Simulation summary

We ran RPBE on ordered In1.5Al0.5NP (space group P3m1) and found that its DOS within ~0.2 eV of EF is 0.082 states/eV per atom.

When GaGe (space group I-4m2) is calculated with DFT (PBEsol), the DOS within ~0.2 eV of EF is 0.444 states/eV per atom.

When ordered Al0.75In0.25N (space group Cm) is calculated with r2SCAN meta-GGA (remark: doubtful), the directionally averaged hole effective mass (harmonic mean) is 0.914 m_0.

We ran DFT (PBEsol) on LaAsIn2O6 (space group P-3m1) and found that its volume per atom is 14.4 A^3/atom.

We ran PBE+D3(BJ) on In6Te3Se2S (space group Cm) (+3.38% [010]/[001] shear strain) and found that its energy relative to the unstrained structure is 0.984 meV per atom and its shearing stress is 0.293 GPa.

We ran r2SCAN meta-GGA on hexagonal WN (space group P-6m2) ((0001) plane strained biaxially by -1.6%) and found that its DOS within ~0.2 eV of EF is 0.486 states/eV per atom and its mean Fermi speed is 7.489 10⁵ m/s.

When an isolated sheet of TaS2 is calculated with DFT (PBE) (remark: without LO-TO splitting), the top zone-centre optical mode is 388 cm⁻¹.

We ran MACE-MPA-0 (machine-learned potential) on AuPdSn2 (space group P-31m) (remark: without LO-TO splitting) and found that its top zone-centre optical mode is 183 cm⁻¹.

We ran DFT (PBE) on PdRuNi2Ge2Si2 (space group Pm) (20 GPa) and found that its volume per atom is 12.6 A^3/atom.

We ran DFT (PBE) on an isolated sheet of PdTiMoSe6 and found that its cell length a is 3.288 Å, its length of lattice vector b is 18.81 Å, its ⟨dNN⟩ is 2.526 Å, its vertical distance between the top and bottom atoms is 3.896 Å, its d_min(Pd–first shell) is 2.466 Å and its longest Pd bond length in the first coordination shell is 2.487 Å.

When Ga4Al4NP7 (space group Cm) is calculated with DFT-LDA (remark: doubtful: the gap is so narrow that the bands may be inverted), the me* is 0.17 m_0.

When an isolated sheet of GaTe is calculated with MS2, the directionally averaged hole effective mass (harmonic mean) is 2.227 m_0.

We ran DFT (PBEsol) on Pb3STe2 (space group I4/mmm) (uniaxial [001] strain of +2.4%, laterally clamped) and found that its ⟨dNN⟩ is 3.062 Å, its d_min(Te–first shell) is 3.160 Å and its longest Te bond length in the first coordination shell is 3.389 Å.

When 3C-SiC (space group F-43m) (+1% biaxial strain in the (111) plane) is calculated with r2SCAN meta-GGA, the energy relative to the unstrained structure is 3.600 meV per atom and the average in-plane normal stress (+ tensile, − compressive) is 5.959 GPa.

Experimentally, TiNiSi (Pnma) has a volume of 13.19 Å³/atom (diffraction). When TiNiSi (space group P-62m) is calculated with DFT (PBEsol), the volume per atom is 12.8 A^3/atom.

We ran SevenNet-0+D3(BJ) (machine-learned potential) on Mo2SSe3 (space group P3m1) (+1.5% biaxial strain in the (0001) plane, other dimensions held) and found that its energy relative to the unstrained structure is 6.335 meV per atom and its average in-plane normal stress (+ tensile, − compressive) is 3.378 GPa.